Compound & Symmetry & Case & Functional & Remark & Computed band gap [eV] & experimental value \\
\hline
O6PbSrTi2 & P4/mmm & - & PBE & - & 1.89 & Pb0.5Sr0.5TiO3 (alloy): optical gap 3.55 eV (film) \\
AlAuTe2 & P3m1 & -2.4% (0001) biaxial strain & PBEsol & - & 0.00 & - \\
BaSnF4 & P4/nmm & +3% uniaxial strain along [110] & r2SCAN & - & 3.77 & - \\
BaO6PbZr2 & P4/mmm & - & PBEsol & - & 3.30 & - \\
AgCl6Cs2Ga & P-3m1 & - & HSE06@PBE & - & 3.84 & - \\
Al2AsP & R3m & - & LDA & - & 1.33 & - \\
SnGe2SiO8 & Immm & - & PBE0@PBE & - & 4.55 & - \\
Al5AsP4 & R3m & - & PBE & - & 1.32 & - \\
K4S4Sn & P-43m & - & r2SCAN & - & 2.37 & - \\
MgZn3O4 & P3m1 & - & HSE06@PBE & - & 2.87 & MgZn3O4 (alloy, P63mc): band gap 3.83 eV (film, optical absorption) \\
Al3BSb4 & P-43m & - & PBE & doubtful: the gap is so narrow that the bands may be crossed or inverted & 0.04 & - \\
GeS & - & ultrathin sheet & PBE & doubtful: it relaxed to a cell whose proportions differ from the given one's by over 8% & 1.73 & - \\
Al4PAs3 & P-43m & +2% uniaxial strain along [001] & HSE06@PBE & - & 1.92 & - \\
Fe5NiO8 & R-3m & ε_biax = +1.5% in the (10-10) plane, all other strains zero & PBE & not the ground state; doubtful & 0.00 & - \\
wurtzite ClCu & - & - & GW (G₀W₀@PBE) & - & 1.45 & ClCu (γ): band gap 3.4 eV (direct) \\
V2WCN2 & Pm & on the lattice of Ta2WCN2 & SCAN & - & 0.00 & - \\